r²SCAN+rVV10 predicts that potassium hexafluoroarsenate (KAsF6) [R3m] has a total magnetic moment per atom of 0.0 μ_B/atom.
r²SCAN predicts that Ba2Pb(BO3)2 [C2/m] has a formation energy from the elements of -2.6 eV per atom.
anisotropic Eliashberg theory in PBEsol gives ZrBeB [P63/mmc] a superconducting critical temperature Tc (anisotropic Migdal–Eliashberg) of 0.7 K.
PBEsol predicts that Ti2TcIr [Fm-3m] has a total magnetic moment per atom of 0.0 μ_B/atom.
r²SCAN+rVV10 predicts that Rb2CdF4 [I4/mmm] has a formation energy from the elements of -2.8 eV per atom.
rev-vdW-DF2 gives TlSnBrF2 [Amm2] a ρ of 5.34 g/cc.
r²SCAN predicts that La4AuSbO4 [P4/mmm] has a volume per atom of 22 Å^3/atom.
an optimally tuned hybrid (PBE-based, with a spin-orbit correction) gives monoclinic indium germanate a theoretical Eg^dir − Eg (optimally tuned hybrid) of 0.01 eV.
r²SCAN+rVV10 predicts that YSeS [Cmcm] has a formation energy from the elements of -1.9 eV per atom.
r²SCAN+rVV10 predicts that antifluorite potassium selenide has a formation energy from the elements of -1.3 eV per atom. Experimentally, it has a formation enthalpy of -394 kJ/mol, or -1.36 eV/atom (298 K, thermochemical tables).
PBE0 gives NaTiO(PO4) [Cc] a volume per atom of 11 Å^3/atom.
r²SCAN+rVV10 predicts that Mn2Ga2S5 [P-3m1] has an effective mass of electrons of 0.27 m₀.